AgCuHgSnTe₄ (I4̄, no. 82) by r²SCAN+rVV10 → formation energy per atom -0.2 eV per atom
Ga₆Se₇ (P2₁/m, no. 11) by r²SCAN+rVV10 → formation energy per atom -0.5 eV per atom
Hf₃CdC₂ (P6₃/mmc, no. 194) by r2SCAN → formation energy per atom -0.8 eV per atom
Mg2AgAl (Fm-3m) by r2SCAN → formation energy per atom 0.0 eV per atom
PbTi₂SnO₆ (Amm2, no. 38) by r2SCAN → formation energy per atom -2.5 eV per atom
Sc₅Zr₅Ga₆ (Cm, no. 8) by r2SCAN → formation energy per atom -0.6 eV per atom
Ca2AlF7 (Pnma) by r²SCAN+rVV10 → formation energy per atom -4.1 eV per atom
LaIrIn₄ (Cmcm, no. 63) by r2SCAN → formation energy per atom -0.6 eV per atom
Mg₃₂Pt₁₆ZnSn₁₅ (Fmm2, no. 42) by r2SCAN → formation energy per atom -0.6 eV per atom
Sr₂Cu₂ZnO₂S₂ (I4/mmm, no. 139) by r2SCAN → formation energy per atom -1.7 eV per atom
Ba₂PdO₄ (Pbam, no. 55) by r2SCAN → formation energy per atom -1.8 eV per atom
Hf₅NiSn₃ (P6₃/mcm, no. 193) by LDA → formation energy per atom -0.5 eV per atom
Ta₃W₅ (Im3̄m, no. 229) by revTPSS → formation energy per atom -0.1 eV per atom
Rb₂KAlP₂ (Ibam, no. 72) by r²SCAN+rVV10 → formation energy per atom -0.6 eV per atom
Na₅TlF₈ (I4̄, no. 82) by r²SCAN+rVV10 → formation energy per atom -2.7 eV per atom
Ta3CP (Cmcm), no spin by r2SCAN → formation energy per atom -0.7 eV per atom
B2 HfCo (Pm-3m) by r2SCAN → formation energy per atom -0.4 eV per atom [experimental value: formation enthalpy -85.6 kJ/mol (298 K, direct synthesis calorimetry)]
Ba₁₂Sr₄Ti₁₅SnO₄₈ (R3m, no. 160) by r²SCANh → formation energy per atom -3.4 eV per atom
La₃YO (Pm3̄m, no. 221) by r²SCAN+rVV10 → formation energy per atom -1.3 eV per atom
TaAu (P4/mmm) by r2SCAN → formation energy per atom 0.0 eV per atom
Ag₂MgGeS₄ (Pc, no. 7) by r²SCAN+rVV10 → formation energy per atom -0.6 eV per atom
cubic perovskite SrVO₃ by r²SCAN+U → formation energy per atom -2.9 eV per atom
MnPt5 (C2/m) by r2SCAN → formation energy per atom -0.3 eV per atom
Sc3Cu3Sb4 (I-43d) by r2SCAN → formation energy per atom -0.6 eV per atom
ScAl₃N₄ (Amm2, no. 38) by HSE06 → formation energy per atom -1.4 eV per atom
Li₃LuP₂ (P3̄m1, no. 164) by r²SCAN+rVV10 → formation energy per atom -1.1 eV per atom
Sr2LaPt (Pnma) by r2SCAN → formation energy per atom -0.6 eV per atom
La₅PTe₄ (I4/mmm, no. 139) by r²SCAN+rVV10 → formation energy per atom -1.8 eV per atom
CeIrAsN (P4/nmm, no. 129) by r2SCAN → formation energy per atom -1.2 eV per atom
Hf₁₅PbGe₁₆ (Cm, no. 8) by r2SCAN → formation energy per atom -0.5 eV per atom
MnGa2O4 (Fd-3m) by r²SCAN+U → formation energy per atom -2.2 eV per atom
TiW2Re (F-43m) by r2SCAN → formation energy per atom -0.2 eV per atom